## Cs2SnPbCl6 (P4/mmm, #123), -2% isotropic strain within the (001) plane
r2SCAN results
calculated minimum vertical band gap: 1.065 eV

## GaS (P6_3mc, #186), [1-100]–[11-20] shear strain: +1.12%
PBE+D3(BJ) results
lowest ω_opt(Γ) (< 0 if imaginary): 15.37 cm⁻¹
average high-frequency dielectric constant: 6.536
isotropically averaged refractive index n(λ → ∞): 2.557
lab value: unstrained GaS (P63/mmc): refractive index = 2.715 (at 633 nm); unstrained GaS (hexagonal, P63/mmc): electronic permittivity = 5.3 (along c)

## Co3InN (Pm-3m, #221)
PET-OMat-S (machine-learned potential) results
cell volume per atom: 11.4 Å³ per atom

## MgPbF6 (P4/mmm, #123)
PBE results
DOS within ~0.2 eV of E_F: 0.335 states/eV per atom

## VMoGeSi3 (Amm2, #38)
MS2 results
remark: doubtful: it includes the strain energy of another functional's geometry
E_form: -0.28 eV atom⁻¹

## ordered Cd0.2Mg0.8O (I-4m2, #119), -2.4% isotropic strain within the (001) plane
LDA results
remark: doubtful
directionally averaged hole effective mass (harmonic mean): 1.329 m0

## ordered Hg0.5Zn0.5S (P3m1, #156)
GW (G0W0 from PBE) results
calculated minimum vertical band gap: 1.088 eV

## BaZnVO4 (I4mm)
PBEsol results
DOS within ~0.2 eV of E_F: 0.385 states/eV per atom

## cubic perovskite SrNbO3 (Pm-3m)
MACE-MPA-0 (machine-learned potential) results
cell volume per atom: 13.6 Å³ per atom
lab value: SrNbO3 (Pnma): volume = 13.07 Å³/atom (diffraction)

## ordered In0.25Ga0.75Te (P3m1, #156)
rev-vdW-DF2 results
DOS within ~0.2 eV of E_F: 0.023 states/eV per atom

## Li2MgSi2O6 (R-3, #148), under 12 GPa pressure
PBE+D3 results
m_e*: 0.52 m0

## Mo2P3F3 (Cmmm, #65)
PBE results
K_0: 95 GPa